Simulation summary

Li1 Mg1 (P4/mmm, No. 123) (on the lattice of LiBi) was studied in WC, where its calculated bandgap energy equals 0.00 eV.

Within PW91, H2 Mg1 O5 Te1 (C2/c, No. 15) is found to have a calculated bandgap energy of 2.52 eV.

Bi2InGaO6 (P-6m2) was studied in PBE0, where its calculated bandgap energy equals 3.05 eV.

Hf1 O8 Si1 Ti2 (C2/m, No. 12) was studied in r²SCAN, where its calculated bandgap energy equals 2.20 eV.

Experimentally, C2 Pd1 Rb2 (P-3m1) has an optical gap of 2.77 eV (at the absorption edge's inflection point, at an unstated temperature, by diffuse reflectance, on a powder). Within DFT-LDA, C2 Pd1 Rb2 (P-3m1, No. 164) is found to have a calculated bandgap energy of 1.52 eV.

tetragonal PTO (P4mm, No. 99) (-2.25% uniaxial strain along [001], other dimensions held) was studied in GW (G0W0 from PBE), where its calculated bandgap energy equals 3.53 eV.

Within GGA-PBE, TaNbSe5 (Pmn21) is found to have a calculated bandgap energy of 0.67 eV.

Experiment gives unstrained Cu (phase not stated) a band gap of 0 eV (a metal, no gap). Within GGA-PBE, 4H-copper (P63/mmc, No. 194) (+1.5% uniaxial strain along [11-20]) is found to have a calculated bandgap energy of 0.00 eV.

In the lab, SrSnO3 (Pnma) shows a band gap of 4.16 eV. orthorhombic strontium stannate (Pnma, No. 62) was studied in r²SCAN, where its calculated bandgap energy equals 2.59 eV.

When unstrained Bi2S3 (Pnma) is measured, the band gap is 1.3 eV (direct). Within HSE, bismuthinite (Bi2S3) (Pnma) (+2.4% biaxial strain in the (001) plane, other dimensions held) is found to have a calculated bandgap energy of 2.03 eV.

Ag2 F5 Na3 (Immm, No. 71) was studied in DFT-LDA, where its calculated bandgap energy equals 0.74 eV.

FeCr2S4 (Fd-3m) (+2.4% uniaxial strain along [110]) was studied in r²SCAN, where its calculated bandgap energy equals 0.00 eV.

PbAl2ZrO6 (R32) was studied in r²SCAN, where its calculated bandgap energy equals 2.45 eV.

ScAlO3 (scandium aluminate) (R32, No. 155) was studied in HSEsol, where its calculated bandgap energy equals 6.23 eV.

Within GGA-PBE, HfZrMo4N6 (R3) (+1.6% biaxial strain in the (0001) plane, other dimensions held) is found to have a calculated bandgap energy of 0.00 eV.

As measured, GeTe (R3m) has an optical gap of 0.5 eV. alpha-GeTe (R3m) was studied in GGA-PBEsol, where its calculated bandgap energy equals 0.40 eV.